Calculated properties

Q: What does r2SCAN meta-GGA give for Ba8Y4Cu12O25 (Pmmm)?
A: The cell volume per atom is 14.3 Å³/atom.

Q: What does r2SCAN meta-GGA give for AlMgCaPN4 (No. 7)?
A: The cell volume per atom is 11.8 Å³/atom.

Task: estimate the HSE06 hybrid DFT result for Mg3La4O9 (No. 36).
Answer: cell volume per atom 13.6 Å³/atom

Task: estimate the r2SCAN+rVV10 result for RbGeCl3 (No. 11).
Answer: cell volume per atom 29.6 Å³/atom
As measured, it has a volume of 30.86 Å³/atom (diffraction).